compound & space group & case & method & result & expt. \\
\hline
Ba4Si3O10 & I4/mmm & - & r2SCAN & crystallographic density D$_{x}$ 6.384 g/cm³; nearest-neighbor distance averaged over all atoms 2.047 Å; lattice constant a 3.830 Å; lattice parameter c 28.14 Å; average nearest-neighbor distance at the 6-coordinate Si site 1.887 Å & - \\
TaAsP & P2/c & uniaxial strain ε = +0.8% along [010] & r2SCAN & atomic volume 17.1 Å³ per atom & - \\
ZrTa$_{3}$Al$_{2}$ & Fmm2 & lattice parameters set to ZrTa$_{3}$Ga$_{2}$ values & r2SCAN & nearest-neighbor distance averaged over all atoms 2.682 Å; average nearest-neighbor distance at the 10-coordinate Al site 2.706 Å & - \\
GeWS2Se2 & P-3m1 & - & r²SCAN+rVV10 & formation energy per atom -0.34 eV per atom & - \\
EuAg$_{2}$Si$_{2}$ & I4/mmm & ε$_{biax}$ = -1.6% in the (110) plane & PBEsol & atomic volume 18.3 Å³ per atom & unstrained EuAg2Si2 (I4/mmm): volume = 19.37 Å³/atom (diffraction) \\
Cs$_{3}$MoO$_{8}$ & I-42m & - & PBEsol & atomic volume 18.5 Å³ per atom & - \\
HgZn3S4 & P3m1 & -1% biaxial strain in the (0001) plane & r2SCAN & m$_{h}$* (harmonic average over directions) 0.506 m_0; energy relative to the unstrained structure 1.703 meV/atom; average in-plane stress (tensile positive) -1.315 GPa & - \\
Mg$_{2}$AlSi$_{2}$ & Immm & uniaxial strain ε = +1.6% along [010] & r2SCAN & atomic volume 18.1 Å³ per atom & - \\